Calculated properties

RuAl2 (Fm-3m) / DFT (PBEsol) / volume: 16.4 Å³/atom
Nb2Ta2TiN5 (R3m) / PET-OMat-S (machine-learned potential) / volume: 10.7 Å³/atom
rock-salt ZrN (Fm-3m), -1.2% biaxial strain in the (001) plane / rSCAN / volume: 11.7 Å³/atom [expt.: unstrained ZrN (Fm-3m): volume = 11.99 Å³/atom (diffraction)]
Cr3S4-type Co3Se4 / DFT (PBEsol) / volume: 15.3 Å³/atom [expt.: volume = 16.29 Å³/atom (diffraction)]